First-principles data

We ran HSE06 on RuW3Ni2Cu2Al8 [Fmmm, No. 69] and found that its calculated E_gap is 0.00 eV. When Pt5S3Se6Te [P3m1] (+2.25% biaxial strain in the (0001) plane) is calculated with HSE06+D3(BJ), the calculated E_gap is 0.00 eV. When AgCd2AlSe4 [Cm, No. 8] (under uniaxial strain of +3% in the [100] direction, other dimensions fixed) is calculated with N12, the calculated E_gap is 0.19 eV. We ran evGW0@PBEsol on C2H8ClNOSi [P-1, No. 2] and found that its calculated E_gap is 8.39 eV. When Sn3Te4 [C2/m] (at 4.5 GPa) is calculated with PBEsol, the calculated E_gap is 0.00 eV. When Co2Pt2NiAl [C2/m, No. 12] is calculated with PBEsol, the calculated E_gap is 0.00 eV. When C10H8Br2Fe [P2_1, No. 4] (at p = 4 GPa) is calculated with HSE06+D3(BJ), the calculated E_gap is 4.84 eV. When MnAl2Ga [P6_3/mmc, No. 194] (↑↓↑↓ spin order) is calculated with WC, the calculated E_gap is 0.00 eV. When Sr3Zn [P4/mmm, No. 123] (under biaxial strain of +3% in the (001) plane) is calculated with AM05, the calculated E_gap is 0.00 eV. We ran HSEsol on K4Cd4As2BiSb [I4mm, No. 107] and found that its calculated E_gap is 0.48 eV. We ran HSE06@PBE on AgNaTa2O6 [Amm2, No. 38] and found that its calculated E_gap is 3.99 eV. When Ga2AlBP3Sb [P3m1, No. 156] (under biaxial strain of +0.75% in the (0001) plane) is calculated with PBEsol, the calculated E_gap is 0.00 eV. Experiment gives unstrained Se (hexagonal, P3121) a band gap of 1.74 eV (300 K, direct). When Se (selenium) [C222_1, No. 20] (under uniaxial strain of +0.5% in the [100] direction) is calculated with GW (G0W0 from PBE), the calculated E_gap is 1.48 eV. We ran r2SCAN on Sr2SnZr3O9 [P4/mmm, No. 123] and found that its calculated E_gap is 3.19 eV. When HfTiFe3Sb2 [R3m, No. 160] (in the HfTiFe3As2 lattice) is calculated with HSE06, the calculated E_gap is 1.94 eV. When LaPb2 [Cmmm] is calculated with vdW-DF2, the calculated E_gap is 0.00 eV. When CsPbInCl6 [P312, No. 149] (under biaxial strain of +0.75% in the (0001) plane) is calculated with mTASK, the calculated E_gap is 5.07 eV. We ran PBEsol on SrLaO4 [Cm, No. 8] and found that its calculated E_gap is 0.00 eV. When Cu2ZnSnSe2Te2 [C2, No. 5] is calculated with HSE06, the calculated E_gap is 0.58 eV. When Na2BaSrB2O6 [Cm] (-2% biaxial strain in the (100) plane) is calculated with HSE06, the calculated E_gap is 5.53 eV. When MgLuPd4In2 [R-3m, No. 166] is calculated with mBEEF, the calculated E_gap is 0.00 eV. When ordered In0.5Al0.5P0.25As0.75 [Cmmm, No. 65] is calculated with LDA, the calculated E_gap is 0.00 eV. When ordered ZrSi0.5Ge0.5O4 [I-4m2, No. 119] is calculated with HSE06, the calculated E_gap is 6.52 eV. We ran HSE06+D3 on C13H10N4Te5 [C2] (-0.75% biaxial strain in the (010) plane) and found that its calculated E_gap is 1.96 eV. In the lab, Sn3O4 (P21/c) shows a band gap of 2.61 eV (nanostructure, diffuse reflectance). We ran HSE06 on Sn3O4 [P21/c] (-1.5% biaxial strain in the (100) plane) and found that its calculated E_gap is 2.35 eV. When MnFe3PtNi3 [Cm, No. 8] is calculated with HSE06 (remark: not the ground state), the calculated E_gap is 0.00 eV. When Ba4Au2BiP [Pmmm, No. 47] (+2.25% shear deformation between [001] and [010]) is calculated with HSE06, the calculated E_gap is 0.39 eV. In the lab, Kr (solid, Fm-3m) shows a band gap of 11.61 eV. When Kr (krypton) [P6_3/mmc, No. 194] is calculated with DD-RSH-CAM, the calculated E_gap is 12.58 eV. We ran r2SCAN on ThTlCuSe3 [Cmcm] and found that its calculated E_gap is 2.02 eV. When Hg7Se5Te2 [R3m] is calculated with HSE06, the calculated E_gap is 0.00 eV. Experimentally, unstrained SiC (4H, P63mc) has a band gap of 3.1 eV (298 K). When SiC (silicon carbide) [P-4m2, No. 115] (under biaxial strain of +1% in the (001) plane) is calculated with HSE06, the calculated E_gap is 0.00 eV. We ran LDA on CsNiRhCl6 [P-31m, No. 162] (+4.5% shear deformation between [11-20] and [1-100]) and found that its calculated E_gap is 0.00 eV.